Computed values

1. ZrTiO4 (Pnc2), Hf substituting for Zr, 1 in 4: PBEsol lattice parameter along the a axis 5.011 angstrom, b-axis length 4.792 angstrom, lattice parameter c 5.606 angstrom, ⟨dNN⟩ (dopant site, 6-fold coordination) 2.073 angstrom, relative change in volume per atom -0.135 %
2. hexagonal gallium monotelluride (P6_3/mmc, #194): PBE+D3(BJ) lattice parameter along the a axis 4.075 angstrom, lattice parameter c 16.63 angstrom, mass density 5.481 g/cm3, average nearest-neighbour interatomic distance 2.560 angstrom, average layer-to-layer distance 8.314 angstrom; vs experimental value: a = 4.02, c = 16.71 Å (hexagonal, layered); GaTe (monoclinic, C2/m): density 5.44 g/cm³
3. Sn2SSe3 (P3m1, #156), bismuth at the tin position (BiSn) (next to 6 Se), 5.56% Bi-doped: PBE+D3(BJ) lattice parameter along the a axis 3.811 angstrom, lattice parameter c 11.88 angstrom, ⟨dNN⟩ (dopant site, 6-fold coordination) 2.843 angstrom, relative change in volume per atom 0.506 %
4. NbNaSe2 (P6_3/mmc, #194), at a (0001) biaxial strain of +1.2%: PBEsol lattice parameter along the a axis 3.559 angstrom, lattice parameter c 14.77 angstrom; vs experimental value: unstrained NbNaSe2 (P63/mmc): a = 3.476, c = 15.366 Å (diffraction)
5. NiRbCsF6 (F-43m, #216), barium at the rubidium position (BaRb), 1 out of 4: PBEsol lattice parameter along the a axis 8.581 angstrom, ⟨dNN⟩ (dopant site, 12-fold coordination) 2.880 angstrom, relative change in volume per atom -2.876 %
6. manganese(II) aluminate (MnAl2O4) (I4_1/amd, #141), gallium at the aluminum position (GaAl), 1 out of 8: PBE lattice parameter along the a axis 5.865 angstrom, lattice parameter c 8.293 angstrom, ⟨dNN⟩ (dopant site, 6-fold coordination) 2.018 angstrom, relative change in volume per atom 1.227 %
7. MoNb2TiN4 (P-6m2, #187): PBE lattice parameter along the a axis 2.901 angstrom, lattice parameter c 11.43 angstrom, mass density 7.684 g/cm3, average nearest-neighbour interatomic distance 2.170 angstrom, shortest nearest-neighbor distance 2.151 angstrom
8. InGaSeTe (P-6m2), under -0.5% of biaxial strain in the (0001) plane (on the ordered crystal's own axes): PBE+D3(BJ) lattice parameter along the a axis 4.024 angstrom, lattice parameter c 16.74 angstrom
9. NiIrGe2 (Pmn2_1, #31): PBE lattice parameter along the a axis 3.626 angstrom, b-axis length 5.384 angstrom, lattice parameter c 6.136 angstrom, mass density 10.98 g/cm3, average nearest-neighbour interatomic distance 2.428 angstrom, shortest nearest-neighbor distance 2.427 angstrom
10. Cd2MgSeTe2 (P3m1, #156): r2SCAN lattice parameter along the a axis 4.499 angstrom, lattice parameter c 11.04 angstrom
11. Mn5CaS6 (C2/m, #12): PBE (remark: not the ground state) lattice parameter along the a axis 12.27 angstrom, b-axis length 3.708 angstrom, lattice parameter c 10.58 angstrom, mass density 3.873 g/cm3, average nearest-neighbour interatomic distance 2.571 angstrom, β (conventional cell) 115.3 °
12. CoCuGe2 (Pmn21): PBE lattice parameter along the a axis 3.530 angstrom, b-axis length 5.423 angstrom, lattice parameter c 5.916 angstrom, mass density 7.851 g/cm3, average nearest-neighbour interatomic distance 2.379 angstrom, shortest nearest-neighbor distance 2.360 angstrom
13. ZrSiC2 (R3m), Al substituting for Si, 1 in 7: r2SCAN lattice parameter along the a axis 3.331 angstrom, lattice parameter c 16.85 angstrom, ⟨dNN⟩ (dopant site, 4-fold coordination) 2.115 angstrom, relative change in volume per atom 1.021 %
14. Nb3TaP4 (Pmm2, #25), in-plane biaxial strain of -1.2%, (010)-oriented, i.e. {100} in the tetragonal setting: PBEsol lattice parameter along the a axis 3.274 angstrom, b-axis length 3.355 angstrom, lattice parameter c 11.14 angstrom
15. MgGaAlO4 (R3m, #160), silicon at the aluminum position (SiAl), 1 out of 4: PBE lattice parameter along the a axis 3.083 angstrom, lattice parameter c 28.35 angstrom, ⟨dNN⟩ (dopant site, 6-fold coordination) 1.907 angstrom, relative change in volume per atom 4.534 %
16. TaNbC (C2/m), P substituting for C, under +1.5% of biaxial strain in the (11-20) plane, 1 in 8: PBE lattice parameter along the a axis 5.505 angstrom, b-axis length 3.155 angstrom, lattice parameter c 10.09 angstrom, ⟨dNN⟩ (dopant site, 6-fold coordination) 2.345 angstrom, relative change in volume per atom 1.650 %